Simulation summary

| compound | symmetry | case | functional | remark | top zone-centre optical mode [1/cm] | measured |
|---|---|---|---|---|---|---|
| TiMnRhGe | F-43m | - | PBEsol | without LO-TO splitting | 261 | - |
| NbPt3S8 | P-3m1 | - | rVV10 | without LO-TO splitting | 328 | - |
| Cu2BiAlOSe3 | P1 | - | r2SCAN | without LO-TO splitting | 755 | - |
| LaIrH6 | R-3m | +2.4% equibiaxial strain in (11-20) | r²SCAN+D3(BJ) | without LO-TO splitting | 2150 | - |
| In2AlN3 | P-3m1 | +1.6% equibiaxial strain in (0001) | PBEsol | without LO-TO splitting | 584 | - |
| Pb3ZnSeTe3 | Pm | on the lattice of Hg3ZnSeTe3 | r2SCAN | without LO-TO splitting | 222 | - |
| Hf2TlN | P6_3/mmc | - | PBEsol | without LO-TO splitting | 542 | - |
| Y2Pt2Zn | Immm | - | PBEsol | without LO-TO splitting | 216 | - |
| Mo3AlNi2 | P3m1 | - | PBEsol | without LO-TO splitting | 366 | - |
| Pt4Si3Ge | Pm | - | PET-MAD-S 1.6 (machine-learned potential) | without LO-TO splitting | 376 | - |
| D022 VNi3 | - | - | LDA | without LO-TO splitting | 287 | - |
| SiGe | P3m1 | +4.5% biaxial strain in the (0001) plane, other dimensions held | PET-MAD-S 1.6 (machine-learned potential) | without LO-TO splitting | 392 | Si0.5Ge0.5 (diamond-type random alloy, Fd-3m): highest zone-centre phonon 490 cm⁻¹ (film, 300 K, Raman scattering) |
| ZrNb4 | C2/m | - | HSEsol | without LO-TO splitting | 171 | - |
| Ga5PAs3Sb | R3m | - | r2SCAN | without LO-TO splitting | 360 | - |
| Y2GaAl | Fm-3m | - | HSE06 | without LO-TO splitting | 252 | - |
| TiMnTe4 | P-3m1 | +1.5% shear strain between [11-20] and [0001] | r²SCAN+rVV10 | without LO-TO splitting | 271 | - |